{"formula": "Bi2SSe2", "case": "sheet, two layers, parallel, Se over Bi", "xc": "HSE06+D3(BJ)", "calculated Eg [eV]": 1.1}
{"formula": "Cd3ZnS2TeSe", "sg": "Pm", "case": "1 + 1 superlattice", "xc": "Stillinger-Weber (force field)", "θD from elastic constants [K]": 272.6}
{"formula": "GaInS2", "case": "2D sheet, two layers, parallel, S over a hollow", "xc": "rVV10", "remark": "doubtful", "CBM depth below vacuum [eV]": 5.0}
{"formula": "Sr2ZrTiO6", "sg": "P4/mmm", "case": "2 + 2 superlattice", "xc": "PW91", "remark": "doubtful", "directional harmonic mean hole mass ⟨1/mh*⟩⁻¹ [m_e]": 1.397}
{"formula": "PdNiCo2Si3Ge", "sg": "Pm, monoclinic", "case": "1 + 1 superlattice", "xc": "MACE-MPA-0 (machine-learned potential)", "bulk modulus B [GPa]": 167}
{"formula": "zirconium(III) nitride (ZrN)", "sg": "P63/mmc, hexagonal", "xc": "SevenNet-l3i5 (machine-learned potential)", "average volume per atom [A^3/atom]": 13, "experiment": "ZrN (Fm-3m): volume = 11.99 Å³/atom (diffraction)"}
{"formula": "Ga2TeSe", "case": "2D sheet, two layers, turned 180°, Se over a hollow", "xc": "PBE+D3(BJ)", "remark": "doubtful", "ionization potential [eV]": 4.8}
{"formula": "AlTi2C MAX phase", "xc": "PBEsol", "near-Fermi-level density of states (DOS, window half-width ≈ 0.4 eV) [states/eV per atom]": 0.404}